At the HSE06@PBE level, NaBBr4 (Cmcm) shows a theoretical Eg of 5.43 eV.
According to HSE06, Li3Ag2Cu (Amm2) has a theoretical Eg of 0.00 eV.
According to HSE06, Co3Pd2Pt3 (P3m1) has a theoretical Eg of 0.00 eV.
According to PBEsol, anti-Ruddlesden-Popper Sr4Sb2O (I4/mmm) has a theoretical Eg of 0.86 eV.
According to SCAN0, Ag4In4S6TeSe (P1) has a theoretical Eg of 2.16 eV.
At the M06 level, NaAgCdSeS (P3m1) shows a theoretical Eg of 1.53 eV.
According to v2-sregTM, AuCuBi2O2S2 (P-4m2) has a theoretical Eg of 0.42 eV.
At the HSE06 level, CaHfPb2O6 (P4mm) (on the lattice of BaHfPb2O6) (remark: doubtful: two programs disagree under PBEsol) shows a theoretical Eg of 2.15 eV.
According to PBEsol, Cd3ZnS3Te (P3m1) (at 2 GPa) has a theoretical Eg of 0.00 eV.
At the CAM-B3LYP level, Al7AsSb6 (I-4m2) (remark: doubtful: the k-mesh, or the interpolation on it, may be too coarse) shows a theoretical Eg of 5.96 eV.
At the HISS level, Y3Cu2In3 (P-62m) shows a theoretical Eg of 0.00 eV.
At the r2SCAN0 level, greenockite (cadmium monosulfide) (started as wurtzite) shows a theoretical Eg of 3.20 eV. When it is measured, the band gap is 2.42 eV (bulk).
According to PBEsol, Cd5S3Se2 (Immm) (+0.75% shear strain between [001] and [100]) has a theoretical Eg of 0.00 eV.
At the HSE06 level, MgCd3S2Se2 (R3m) shows a theoretical Eg of 0.96 eV.
At the optB86b-vdW level, Hf3VC3N (R3m) shows a theoretical Eg of 0.00 eV.
At the BEEF-vdW level, Fe2ZnAl (I4/mmm) (spins ferromagnetic) shows a theoretical Eg of 0.00 eV.
At the BLYP level, Pd3NiAu2 (P4/mmm) (spins alternating (110) planes) shows a theoretical Eg of 0.00 eV.
At the HSE06 level, Fe14AlPb (Cmmm) (on the lattice of Fe14AlGe) shows a theoretical Eg of 0.00 eV.
According to HSE06+D3(BJ), W2MoS2Se2Te2 (P3m1) has a theoretical Eg of 0.17 eV.
At the HSE06+D3 level, oxygen (P42/mnm) shows a theoretical Eg of 4.07 eV.
At the r2SCAN level, PuIr2Si2 (P4/nmm) (+2.25% uniaxial strain along [110], other dimensions held) (remark: not the ground state) shows a theoretical Eg of 0.00 eV.
At the HSE06 level, Ta5Ag3 (Cmm2) shows a theoretical Eg of 0.00 eV.
At the GLLB-SC level, tricalcium tungstate (P21/c) (+1.5% biaxial strain in the (100) plane, other dimensions held) shows a theoretical Eg of 5.57 eV. In the lab, unstrained Ca3WO6 (P21/c) shows a band gap of 3.6 eV (powder, diffuse reflectance).
At the PBEsol level, LuSeO3F (P-1) (-1.5% biaxial strain in the (001) plane, other dimensions held) shows a theoretical Eg of 3.91 eV.
At the HSEsol level, Ta6PdSn (P3) shows a theoretical Eg of 0.00 eV.
At the HSE06 level, Cr3Si-type V3Ge (+1.12% shear strain between [001] and [110]) shows a theoretical Eg of 0.00 eV. When unstrained V3Ge (A15, Pm-3n) is measured, the band gap is 0 eV (a metal, no gap).
According to r2SCAN, PbCuSbTe3 (P21/m) (on the lattice of BaCuSbTe3) has a theoretical Eg of 0.54 eV.
At the LDA level, 1T'-tantalum(IV) telluride (C2/m) (at 4.5 GPa) shows a theoretical Eg of 0.00 eV. In experiments on TaTe2 (C2/m) at ambient pressure, the band gap is 0 eV (metallic, no gap).
At the PBE0 level, Cu2CdSiS2Se2 (C2) (+1.5% shear strain between [100] and [010]) shows a theoretical Eg of 2.56 eV.
At the r2SCAN level, V10Fe (C2/m) shows a theoretical Eg of 0.00 eV.
At the HSE06 level, KCo2Se2 (I4/mmm) shows a theoretical Eg of 0.00 eV.
At the HSE06 level, La4Pt2Pd2As3P (Cm) (Imm2 order) shows a theoretical Eg of 0.00 eV.